First-principles data

Crystal & Space group & Case & experiment & Method & Remark & Result \\
\hline
Y3GaSe2 & C2/c & - & - & PBEsol & doubtful: it relaxed to a cell whose proportions differ from the given one's by over 8% & electronic density of states near the Fermi level (within about 0.4 eV) 0.347 states/eV per atom; total-energy difference E − E(ordered Immm) 9.518 meV/atom \\
Mg2In3 & R-3m & -4.5% biaxial strain in the (11-20) plane & - & PBEsol & - & electronic density of states near the Fermi level (within about 0.2 eV) 0.355 states/eV per atom; total energy per atom referenced to zero strain 22.26 meV/atom; average in-plane stress (σ$_{xx}$ + σ$_{yy}$)/2 (tensile > 0) -3.231 GPa \\
BaIrIn2 & Cmcm & - & volume = 25.71 Å³/atom (diffraction) & PBEsol & - & atomic volume 25.0 Å³/atom \\
Hg2Zn3Se5 & R3m & - & - & SevenNet-0 (machine-learned potential) & - & atomic volume 26.4 Å³/atom \\